Simulation summary

* YNb$_2$Ru$_3$ [P4/mmm, No. 123]: PET-OMAD-S (machine-learned potential) formation enthalpy -0.30 eV per atom
* ordered InSe$_{0.75}$S$_{0.25}$ [P2/m, No. 10], sheet, 2 ML: r2SCAN+D3(BJ) calculated direct gap E$_g$,dir 1.616 eV
* Zr$_6$PdIn [Pm-3, No. 200]: r2SCAN-L density of states within about 0.4 eV of the Fermi energy 1.081 states/eV per atom
* SnSSe [P6$_3$mc, No. 186], indium substituting for tin, 1 out of 8: HSE06+D3(BJ) (remark: doubtful: the cells may be in different spin or electronic states, so their differences needn't come from the stated change) calculated largest spacing between adjacent energy levels near the Fermi level 1.245 eV [experiment: SnSSe (alloy, P-3m1): band gap 1.59 eV (nanostructure, diffuse reflectance)]
* Sr2MgIr4Ge3 [P-4m2], neutral H interstitial, 30-atom cell: r2SCAN meta-GGA density of states within about 0.4 eV of the Fermi energy 0.343 states/eV per atom
* (110) RuIrCu surface [P4/nmm, No. 129], film thickness 7.6 Å: DFT (PBEsol) E$_{surf}$ 2.98 J m⁻²
* Sr$_2$CuO$_2$Cl [R-3m, No. 166], neutral oxygen-site vacancy, 24-atom simulation cell: HSE06 hybrid DFT calculated largest spacing between adjacent energy levels near the Fermi level 2.294 eV, calculated energy of the lowest unoccupied state relative to the highest occupied state 2.294 eV
* (110) Ru$_4$FeGa$_5$ surface [P4/mmm, No. 123], film thickness 8.4 Å: PET-OMat-S (machine-learned potential) E$_{surf}$ 1.42 J m⁻²
* YSc2In3N6 [P4/mmm], neutral In vacancy (site 1 of 2), 48-atom cell: HSE06 hybrid DFT (remark: doubtful: the moment doesn't fit the electron count, so bands are partly filled on this k-mesh) calculated largest spacing between adjacent energy levels near the Fermi level 0.890 eV, calculated energy of the lowest unoccupied state relative to the highest occupied state 0.000 eV, total spin magnetic moment of the cell 1.5 μ_B, maximum spin magnetic moment on a single atom 0.144 μ_B
* Sr3TiFe2O9 [P-3m1], neutral Sr vacancy (site 2 of 2), 45-atom cell: DFT (PBEsol) density of states within about 0.4 eV of the Fermi energy 0.281 states/eV per atom, spin polarization near E$_F$ -16.51 %, total spin magnetic moment of the cell 17.84 μ_B, maximum spin magnetic moment on a single atom 2.454 μ_B
* Pt7Cu5 [C2/m]: r2SCAN meta-GGA density of states within about 0.4 eV of the Fermi energy 0.853 states/eV per atom
* (110) Nb$_2$VMo surface [Fm-3m, No. 225], film thickness 11.2 Å: BLYP (remark: doubtful: it includes the strain energy of another functional's geometry) E$_{surf}$ 1.88 J m⁻²
* Ti$_{17}$Sn [Cmme, No. 67], distant pair: DFT-LDA density of states within about 0.4 eV of the Fermi energy 1.188 states/eV per atom
* BaSr$_2$Bi$_2$ [P-3m1, No. 164]: DFT-LDA mean atomic volume 39.6 A^3/atom
* Mg$_4$LaCu [P-62m, No. 189], tin substituting for magnesium (next to 2 Cu, 2 La and 8 Mg), 1 out of 24: r2SCAN+D3(BJ) density of states within about 0.4 eV of the Fermi energy 0.530 states/eV per atom
* ZrAuCu [I4mm, No. 107]: HSE06 hybrid DFT calculated E$_g$ 0.00 eV
* ordered In$_{0.5}$Al$_{0.5}$P$_{0.5}$Sb$_{0.5}$ [P2$_1$/m, No. 11]: DFT (PBEsol) density of states within about 0.4 eV of the Fermi energy 0.333 states/eV per atom
* Y$_4$Ru$_3$In [P4/mmm, No. 123]: r2SCAN meta-GGA cell parameter a 4.878 angstrom, unit cell dimension c 7.131 angstrom
* Sr4Au4BiSb [P4/m]: DFT (PBEsol) formation enthalpy -0.74 eV per atom
* V$_3$S$_4$ [C2/m, No. 12]: MACE-MPA-0 (machine-learned potential) formation enthalpy -0.98 eV per atom
* (010) Sr$_2$FeTaO$_6$ surface [P2$_1$/c, No. 14], film thickness 11.2 Å: DFT (PBEsol) (remark: not the ground state; doubtful: the gap is so narrow that the bands may be crossed or inverted) calculated E$_g$ 0.12 eV [experiment: Sr2FeTaO6 (alloy, Pnma): band gap 2.08 eV (nanostructure, diffuse reflectance)]
* Ta$_4$Ir$_5$ [I4/mmm, No. 139]: r2SCAN meta-GGA mass per unit volume 19.72 g/cm3, mean nearest-neighbor separation 2.698 angstrom, average distance d$_{avg}$ from Ta to the 12 nearest atoms 2.861 angstrom
* BaTa2Se3S3 [Cm]: DFT-LDA (remark: doubtful: it includes the strain energy of another functional's geometry) mixing energy relative to BaTa$_2$S$_6$ and BaTa$_2$Se$_6$ in the C2/m structure -17.54 meV/atom
* (001) NpS$_2$ surface [P4/nmm, No. 129], film thickness 14.9 Å: HSE06 hybrid DFT workfunction 5.16 eV
* InSnSb$_2$ [R-3m, No. 166]: WC density of states within about 0.4 eV of the Fermi energy 0.515 states/eV per atom
* (010) CaSn$_2$Te$_3$ surface [Immm, No. 71], film thickness 9.4 Å: HSE06 hybrid DFT calculated direct gap E$_g$,dir 1.194 eV
* MnS$_2$ [P6$_3$mc, No. 186], sheet, 2 ML: MS1 maximum spin magnetic moment on a single atom 2.904 μ_B
* Sc$_3$RuGa$_2$Al$_3$ [P31m, No. 157], neutral aluminum-site vacancy, 27-atom supercell, elemental reference states: DFT (PBEsol) formation enthalpy 2.75 eV
* Pb$_3$O$_4$ [P4$_2$/mbc, No. 135], arsenic substituting for oxygen (site 2 of 2), 1 out of 16: mBEEF total spin magnetic moment of the cell 0.999 μ_B, maximum spin magnetic moment on a single atom 0.314 μ_B
* Hf5ZrC4N2 [P3m1], Cl substituting for C (site 1 of 4), 1 in 16: DFT-LDA density of states within about 0.4 eV of the Fermi energy 0.202 states/eV per atom
* Cs2ZrCl4Br2 [C2/m]: DFT (PBEsol) lowest zone-center optical phonon frequency (negative if imaginary) 33.20 1/cm
* Mg$_5$NiO$_6$ [C2/m, No. 12]: TM maximum spin magnetic moment on a single atom 1.600 μ_B